r²SCAN gives La6Ag2CN [P21/c, monoclinic] a V/N of 27 Å³/atom. r²SCAN predicts that CaAgTi(PO4)3 [R3c, rhombohedral] has a V/N of 13 Å³/atom. r²SCAN gives CoB [Pnma, orthorhombic] a V/N of 8 Å³/atom. Experimentally, it has a volume of 7.86 Å³/atom (diffraction). r²SCAN gives AuSb2As [R-3m] a V/N of 24 Å³/atom. r2SCAN+rVV10 gives CePaSe4 [P4/mmm, tetragonal] a V/N of 27 Å³/atom. r²SCAN gives Y3Mg2C [Cmmm, orthorhombic] a V/N of 25 Å³/atom. r²SCAN predicts that Cu2Au6Sn [C2/m, monoclinic] has a V/N of 17 Å³/atom. r²SCAN predicts that Pt4AlSi [P4/mmm, tetragonal] has a V/N of 16 Å³/atom. r2SCAN+rVV10 gives La4SbPSe2 [P2/m] a V/N of 30 Å³/atom. r²SCAN predicts that NiS2 [Pnnm, orthorhombic] has a V/N of 16 Å³/atom. When NiS2 (Pa-3) is measured, the volume is 15.24 Å³/atom (135 K, diffraction). r2SCAN+U+rVV10 gives Rb2CrCl3F [Immm] a V/N of 25 Å³/atom. r²SCAN gives cotunnite-type SrH2 a V/N of 15 Å³/atom. In the lab, SrH2 (Pnma) shows a volume of 14.93 Å³/atom (293 K, diffraction). r²SCAN gives SrAg5In [I-4m2] a V/N of 21 Å³/atom. r²SCAN predicts that Ni2Si [Pmmn, orthorhombic] has a V/N of 11 Å³/atom. Experimentally, Ni2Si (P63/mmc) has a volume of 10.51 Å³/atom (diffraction). r2SCAN+rVV10 predicts that Rb4Ce3ScS8 [R-3m] has a V/N of 28 Å³/atom. r2SCAN+U gives Na2Fe3(PO4)3 [C2/c, monoclinic] a V/N of 11 Å³/atom. When it is measured, the volume is 11.13 Å³/atom (diffraction). r²SCAN predicts that ZnSO4 [Cmcm, orthorhombic] has a V/N of 11 Å³/atom. Measurements on ZnSO4 (Pnma) find a volume of 11.55 Å³/atom (diffraction). r²SCAN predicts that La3RhIn3Ge2 [P-62m] has a V/N of 25 Å³/atom. r²SCAN gives La2Au4InGe3 [P-4m2] a V/N of 22 Å³/atom. r2SCAN+rVV10 gives CdAu2Br4 [I-42m] a V/N of 29 Å³/atom. r2SCAN+rVV10 predicts that RbTlCaCl4 [I4mm] has a V/N of 32 Å³/atom. r²SCAN gives Sc6MnGa5 [Immm, orthorhombic] a V/N of 19 Å³/atom. r2SCAN+rVV10 predicts that Cs7Fe4Te8 [Cc, monoclinic] has a V/N of 40 Å³/atom. Experiment gives Cs7Fe4Te8 (C2/c) a volume of 40.75 Å³/atom (diffraction). r²SCAN predicts that TlGaP4O12 [C2/m, monoclinic] has a V/N of 15 Å³/atom. r²SCAN gives MgPt6Al8 [R-3, rhombohedral] a V/N of 16 Å³/atom. r²SCAN gives ordered Ba0.5Sr0.5RuO4 [R-3, rhombohedral] a V/N of 16 Å³/atom. r²SCAN predicts that La2Al [Pnma, orthorhombic] has a V/N of 31 Å³/atom. r²SCAN predicts that ordered Na0.5Li0.5F [R-3m, rhombohedral] has a V/N of 10 Å³/atom. r²SCAN predicts that Eu2ScNbO7 [Imma, orthorhombic] has a V/N of 13 Å³/atom. r²SCAN predicts that MoCr8 [I4/mmm] has a V/N of 13 Å³/atom. r²SCAN gives V3Ge [P4/mmm, tetragonal] a V/N of 13 Å³/atom. Experimentally, V3Ge (Pm-3n) has a volume of 13.65 Å³/atom (diffraction). r²SCAN gives Ti7Ga2 [P-3m1] a V/N of 16 Å³/atom.